NaGa₂F₇ (C2) was studied in DFT (r2SCAN), where its magnetic moment per atom equals 0.0 μB per atom.
Within VASP (PBEsol with hybrid band edges), zinc-doped GaAs with a dopant concentration of 10^20.55 cm⁻³, annealed at 550 °C after growth at 950 °C, an anion share of 0.75 and a hydrogen partial pressure of 10^−1 bar (remark: in holes, at the solubility limit) is found to have a base-10 logarithm of the doping limit per cm³ of 20.27.
zavaritskite (BiOF) (P4/nmm) was studied in hybrid DFT (HSE06), where its theoretical bandgap equals 4.5 eV. When it is measured, the band gap is 3.6 eV (matlockite (PbFCl) type).
A-type Y₂O₃ (P3̄m1) was studied in DFT (r2SCAN), where its modulus of elasticity in shear equals 52 GPa and its Young's modulus E equals 140 GPa. Experiment gives Y2O3 (Ia-3) a shear modulus of 66.3 GPa (single crystal, 295 K, Brillouin spectroscopy). Experiment gives Y2O3 (cubic, Ia-3) a Young's modulus of 173 GPa.
CsPt (Pm3̄m) was studied in DFT-PBE, where its theoretical bandgap equals 0.0 eV.
Within DFT (r2SCAN), TlBaBiF6 (Cmcm) is found to have a calculated density of 6.69 g/cm^3, a signed distance to the hull of all other phases (positive above) of 49 meV atom⁻¹ and an E_coh per atom of 4.26 eV per atom.
K2HfO3 (Pnma) was studied in hybrid DFT (HSE06), where its theoretical minimum direct energy gap equals 5.13 eV, its calculated density equals 4.72 g/cm^3 and its signed distance to the hull of all other phases (positive above) equals -24 meV atom⁻¹.
Within HSE06+D3, CuScSe₂ (P3m1) is found to have a theoretical minimum direct energy gap of 2.27 eV, a calculated density of 5.49 g/cm^3 and a signed distance to the hull of all other phases (positive above) of 16 meV atom⁻¹. Experiment gives CuScSe2 (trigonal, P-3) a density of 5.39 g/cm³ (X-ray).